Simulation summary

crystal	symmetry	system	method	remark	result	experiment
WSnS3Te	P3m1	-	r2SCAN+D3(BJ)	-	a-axis length 3.498 Å; lattice parameter c 12.57 Å; calculated density 6.561 g/cm3; mean nearest-neighbour distance 2.568 Å	-
Ta2Mo2S7Se	P3m1	-	PBE+D3(BJ)	-	calculated density 6.465 g/cm3; mean nearest-neighbour distance 2.445 Å; a-axis length 3.242 Å; lattice parameter c 24.19 Å; average Ta-site bond length (6 nearest neighbors) 2.481 Å	-
ZnHfO3	Cm	-	RPBE	doubtful	hole effective mass mh* harmonically averaged over directions 1.166 mₑ	-
GeHf3C3Sn	R3m	-	DFT-PBEsol	-	calculated density 9.002 g/cm3; mean nearest-neighbour distance 2.190 Å; a-axis length 3.470 Å; lattice parameter c 40.48 Å; mean radius of the first coordination shell around the hafnium site 2.128 Å	-
TaCrP8	C2	-2% biaxial strain in the (001) plane	DFT-PBEsol	-	average DOS within approximately ±0.2 eV of the Fermi level 0.245 states/eV per atom; strain-induced change in total energy 15.77 meV/atom; half-trace of the in-plane stress tensor (compression negative) -8.210 GPa	-
K2SnCl6	Fm-3m	-1.2% uniaxial strain along [110]	DFT (LDA)	-	calculated density 3.069 g/cm3; mean nearest-neighbour distance 2.624 Å; shortest Cl nearest-neighbour distance 2.412 Å; first-shell Cl bond distance (max.) 2.418 Å; mean lateral strain ε_lat 0.345 %	unstrained K2SnCl6 (cubic, Fm-3m): density 2.71 g/cm³
In2GaAlO6	Cm	+2.4% uniaxial strain along [100]	MACE-MPA-0 (machine-learned potential)	-	strain-induced change in total energy 1.927 meV/atom; uniaxial stress σ (positive in tension) 2.067 GPa	-
fcc Au	-	-	SCAN	-	mean atomic volume 17.1 A^3/atom	volume 16.88 Å³/atom (293 K, diffraction)
LuSc6AlN8	Pmm2	-	DFT-PBE	-	mean atomic volume 11.4 A^3/atom	-
InGaPAs	P3m1	-	PBE+rVV10L	doubtful: it includes the strain energy of another functional's geometry	heat of formation -0.22 eV per atom	-
LiNbO3	Pm-3m	-	DFT-PBE	doubtful	effective mass of electrons 0.40 mₑ	-
HfNbCr2Mo4	P4/mmm	-	SevenNet-0 (machine-learned potential)	-	heat of formation 0.01 eV per atom	-
WN2	P6_3/mmc	-1.2% uniaxial strain along [0001]	DFT-PBE	-	strain-induced change in total energy 3.823 meV/atom; uniaxial stress σ (positive in tension) -10.34 GPa	-
Hf2TiO6	Immm	-	DFT-PBEsol	-	first-shell Ti bond distance (max.) 2.127 Å	-
Zn5S4Te	I-4m2	+1.5% biaxial strain in the (001) plane	DFT-PBEsol	-	lattice strain perpendicular to the (001) planes -1.840 %	-
PtNiGeSi	Pmc2_1	+1% biaxial strain in the (001) plane, other dimensions held	PET-OMat-S (machine-learned potential)	-	strain-induced change in total energy 2.718 meV/atom; half-trace of the in-plane stress tensor (compression negative) 2.907 GPa	-
Ag6InSn	P4/mmm	+2% biaxial strain in the (001) plane	DFT-PBE	-	computed electronic band gap 0.00 eV	-
EuGaBi4	Pnma	-	PBE+U	-	a-axis length 10.29 Å; lattice parameter b 4.572 Å; lattice parameter c 17.08 Å	-
β-quartz SiO2	-	+3% biaxial strain in the (10-10) plane	DFT-PBEsol	without LO-TO splitting	top zone-centre optical mode 1159 cm⁻¹	unstrained SiO2 (P42/mnm): highest zone-centre phonon 966.2 cm⁻¹ (Raman)
YScTa2O8	P2	+1.5% biaxial strain in the (001) plane	GW (G0W0@PBE)	doubtful: the k-points may have missed a band edge, or a crossing of bands	computed electronic band gap 5.92 eV	-
Nb2Cd3Sb4	P-43m	-	DFT (r2SCAN)	-	heat of formation 0.20 eV per atom	-
W2MoReSe8	P3m1	at 6 GPa	PBE+D3(BJ)	-	total magnetic moment per atom 0.00 μ_B/atom	-
ZrTi2N3	C2/m	+1.2% biaxial strain in the (010) plane	DFT (r2SCAN)	-	first-shell N bond distance (max.) 2.312 Å; lattice strain perpendicular to the (010) planes -0.761 %	-
Sr2NbTiO6	P4/mmm	-	DFT (LDA)	-	average DOS within approximately ±0.2 eV of the Fermi level 0.199 states/eV per atom	-
GaB2N2P	P3m1	-	DFT-PBEsol	-	heat of formation -0.36 eV per atom	-
Ga4TeSeS2	P3m1	-	PBEsol0	-	computed minimum direct band gap 1.191 eV	-
GeSi3O8	C2	at 9 GPa	SevenNet-l3i5 (machine-learned potential)	-	mean atomic volume 11.6 A^3/atom	-
HfTaMoC3	C2/m	-	DFT-PBE	-	computed electronic band gap 0.00 eV	-
Hf3TiO8	P-43m	-	DFT-PBE	-	heat of formation -3.40 eV per atom	-
Ag2CuAl2	Immm	-0.5% biaxial strain in the (001) plane	DFT-PBE	-	a-axis length 2.966 Å; lattice parameter b 3.905 Å; lattice parameter c 13.64 Å; calculated density 7.007 g/cm3; mean nearest-neighbour distance 2.678 Å; shortest Al nearest-neighbour distance 2.635 Å	-
Nb4VC2N3	P-6m2	-	PET-MAD-S 1.6 (machine-learned potential)	-	elastic stiffness coefficient c44 143.8 GPa	-
Sr2ZrTiO6	P4/mmm	-	DFT-PBEsol	-	heat of formation -3.27 eV per atom	-